DFT results

Q: What does r2SCAN give for C15 CaPt2?
A: The average volume per atom is 18.7 Å^3/atom.

Task: estimate the r2SCAN result for TlBa2YCu2O7 (P4/mmm).
Answer: average volume per atom 14.3 Å^3/atom

Q: What does AFQMC on the volume (against r²SCAN) give for cubic LiBeSb (F-43m)?
A: The relative change in cell volume on going from DFT to auxiliary-field QMC is -1.8 %.

Q: What does HSE06 give for orthorhombic RbSrF3 (rubidium strontium fluoride) (Pnma)?
A: The computed Eg is 8.34 eV.

Task: estimate the r²SCAN+U result for Ba2FeReO6 (I4/mmm).
Answer: largest atomic magnetic moment 3.46 μ_B, saturation magnetization 0.26 T, modulus of the electron spin polarization P(EF) 100 % and ferromagnetic stabilization energy relative to the lowest competing magnetic order 39 meV per magnetic atom
Measurements on Ba2FeReO6 (I4/mmm) find a saturation moment per atom of 0.3 μB (high-field magnetization).

Q: What does r²SCAN+rVV10 give for cubic RbTlTe (P213)?
A: The G is 4 GPa and the elastic modulus is 12 GPa.

Task: estimate the r²SCAN+rVV10 result for monoclinic Co(OH)2 (cobalt(II) hydroxide) (C2/m).
Answer: crystal density 3.45 g/cm³, E_compound − E_competing phases 87 meV atom⁻¹ and atomization energy per atom 4.12 eV atom⁻¹
Experiment gives Co(OH)2 (β, C6 type, P-3m1) a density of 3.81 g/cm³.

Task: estimate the r²SCAN+rVV10 result for monoclinic TlAuTe4 (P2/c).
Answer: magnetic moment per atom 0.00 Bohr magnetons per atom